Ni1 Te2 Zn1 (space group P-3m1, #164), in the unit cell of MnNiTe2
functional: LDA
density of states within about 0.2 eV of the Fermi level: 0.577 states/eV per atom
mean Fermi velocity: 6.157 10⁵ m/s

MoSi2-type Hf2Cu (space group I4/mmm)
functional: PBEsol
lattice constant a: 3.137 Å
lattice constant c: 10.98 Å
density: 12.92 g/cm³
mean distance to the nearest neighbour: 2.802 Å
experiment: a = 3.17, c = 11.133 Å (diffraction)

Ag1 In1 (space group P-6m2, #187), +1.5% biaxial strain parallel to (0001)
functional: PET-OMat-S (machine-learned potential)
lowest optical phonon at the zone centre (negative if imaginary): 69.91 cm⁻¹

Sb2Te3 (space group R-3m), -1% biaxial strain in the (0001) plane
functional: PBE+D3(BJ)
strain normal to the (0001) plane: 1.081 %